{"formula": "InGaO3", "sg": "No. 155", "xc": "PBE", "energy of formation [eV per atom]": -1.6}
{"formula": "rhodium metal", "xc": "r2SCAN", "Poisson's ratio (Hill average)": 0.256, "longitudinal speed of sound in a polycrystal [km/s]": 6.355, "transverse speed of sound in a polycrystal [km/s]": 3.639, "elastic Debye temperature [K]": 502.8, "experimental value": "Poisson's ratio = 0.26 (polycrystal, 295 K), longitudinal speed of sound = 6190 m/s, or 6.19 km/s (fcc, 293 K), transverse speed of sound = 3.64 km/s, Debye temperature = 478 K (from elastic constants)"}
{"formula": "ferroelectric lithium tantalate", "sg": "No. 161", "case": "Hg-for-Li substitution, 1 in 8", "xc": "PBEsol", "substitution energy [eV]": 5.8}
{"formula": "YTaSi2", "sg": "No. 26", "xc": "PBEsol", "density of states within about 0.4 eV of the Fermi level [states/eV per atom]": 0.325}
{"formula": "ilmenite-type potassium metaantimonate", "case": "(11-20) surface, 5.5 Å film", "xc": "PBE+D3(BJ)", "remark": "doubtful: it includes the strain energy of another functional's geometry", "surface energy [J/m²]": 0.8}
{"formula": "nickeline (nickel arsenide)", "case": "(11-20) surface, 7.2 Å film", "xc": "PBE", "density of states within about 0.4 eV of the Fermi level [states/eV per atom]": 0.595}
{"formula": "InGaSeTe", "sg": "No. 8", "case": "two-dimensional crystal, 2 layers", "xc": "r²SCAN+D3(BJ)", "remark": "doubtful", "electron affinity [eV]": 4.4}
{"formula": "CoAuSi2", "sg": "No. 31", "case": "(1 0 0) surface, 5.3 Å film", "xc": "PBEsol", "work function [eV]": 4.7}